DFT results

## AuGaSe2 (No. 156)
DFT-PBEsol results
electronic density of states near the Fermi level (within about 0.2 eV): 0.306 states/eV per atom

## SnZnO2 (P4mm)
SevenNet-0 (machine-learned potential) results
remark: doubtful: it includes the strain energy of another functional's geometry
formation enthalpy: -1.18 eV atom⁻¹

## MoS2, 2D slab, ε_biax = +0.5% in plane
DFT (LDA) results
work function: 5.93 eV

## ReFeB8 (No. 12)
DFT (r2SCAN) results
remark: doubtful: it includes the strain energy of another functional's geometry
formation enthalpy: -0.05 eV atom⁻¹

## Al4Sb3As (No. 215)
DFT-PBEsol results
volume per atom: 27.6 Å^3/atom

## Ta5Nb5N12 (No. 150)
MACE-MPA-0 (machine-learned potential) results
volume per atom: 11.3 Å^3/atom

## Fe5CoNi4 (No. 12)
PET-OMat-S (machine-learned potential) results
formation enthalpy: -0.04 eV atom⁻¹

## cubic perovskite SrSnO3
DFT (LDA) results
volume per atom: 13.2 Å^3/atom
experiment: SrSnO3 (Pnma): volume = 13.13 Å³/atom (diffraction)

## Al4PAs3 (P-43m), -1% uniaxial strain along [001]
DFT-PBEsol results
remark: doubtful
static k value: 11.3

## zircon-type ScPO4
DFT-PBEsol results
volume per atom: 10.5 Å^3/atom
experiment: volume = 10.50 Å³/atom (diffraction)

## TiS2 (No. 164), under biaxial strain of +1.5% in the (0001) plane, other dimensions fixed
GFN1-xTB (tight binding) results
remark: doubtful: it relaxed to a cell whose proportions differ from the given one's by over 8%
electronic density of states near the Fermi level (within about 0.2 eV): 0.402 states/eV per atom
mean Fermi speed: 0.980 10⁵ m/s
strain energy per atom: 3.450 meV atom⁻¹
mean in-plane stress σ∥ (positive = tensile): 1.948 GPa

## Ca3VO4F (No. 140)
PBE+U results
a: 6.429 Å
cell parameter along the c axis: 11.45 Å

## In2Ga3AlN6 (No. 156)
DFT-PBE results
theoretical smallest direct gap: 0.486 eV

## Hf2WRuN4 (Pmmm)
DFT (LDA) results
theoretical bandgap energy: 0.00 eV

## YAlN2 (No. 123)
DFT (r2SCAN) results
remark: without LO-TO splitting
highest phonon wavenumber at q = 0 (without LO–TO splitting): 627 cm^-1

## BaHfPt2 (No. 38)
vdW-DF-C09 results
remark: doubtful: it relaxed to a cell whose proportions differ from the given one's by over 8%
volume per atom: 24.0 Å^3/atom